At the r2SCAN meta-GGA level, GaLi2Te4Tl (space group I-4) (-2% axial strain in the [001] direction) shows a mean atomic volume of 32 Å³/atom.
At the HSE06 hybrid DFT level, O4PSb (space group Cmcm) shows a mean atomic volume of 14 Å³/atom.
According to SevenNet-l3i5 (machine-learned potential), Ba2InO8Rh3 (space group R3m) has a mean atomic volume of 16 Å³/atom.
At the OFR2 level, AlTaZn2 (space group P4/mmm) shows a mean atomic volume of 15 Å³/atom.
At the MACE-MPA-0 (machine-learned potential) level, alpha-CuGaO2 shows a mean atomic volume of 11 Å³/atom. In experiments on it, the volume is 11.32 Å³/atom (diffraction).
At the DFT-LDA level, C2Ga2Ti3V (space group P3m1) shows a mean atomic volume of 13 Å³/atom.
According to PET-OMAD-S (machine-learned potential), Mg5O6Zn (space group P-4m2) has a mean atomic volume of 15 Å³/atom.
According to r2SCAN+SOC, CHf3Zr3 (space group P1) has a mean atomic volume of 21 Å³/atom.
According to TM, CuIrZr (space group Cmcm) has a mean atomic volume of 16 Å³/atom.
At the DFT-LDA level, Cd3S3TeZn (space group P3m1) (+1.5% (0001) biaxial strain) shows a mean atomic volume of 25 Å³/atom.
At the HSE06 hybrid DFT level, BiBr6MgRb (space group P312) shows a mean atomic volume of 39 Å³/atom.
According to PET-OMat-S (machine-learned potential), Ba4CdTe5 (space group I4/mmm) has a mean atomic volume of 42 Å³/atom.
At the r2SCAN meta-GGA level, Mg2N2Ni (space group Fmmm) shows a mean atomic volume of 11 Å³/atom.
According to DFT (PBEsol), Mg5OTe4 (space group I-4m2) has a mean atomic volume of 27 Å³/atom.
According to HSE06 hybrid DFT, AgAl5 (space group C2/m) has a mean atomic volume of 17 Å³/atom.
According to r2SCAN+D3(BJ), AsNbP2Ta2 (space group Amm2) has a mean atomic volume of 16 Å³/atom.